First-principles data

compound & space group & case & functional & volume [Å³ per atom] & observed \\
\hline
cubic potassium metatantalate & - & uniaxial strain ∥ [110]: +0.5% & DFT-r2SCAN & 12.8 & unstrained KTaO3 (Pm-3m): volume 12.69 Å³/atom (298 K, diffraction) \\
HgPd$_5$ & No. 12 & - & MACE-MPA-0 (machine-learned potential) & 16.3 & - \\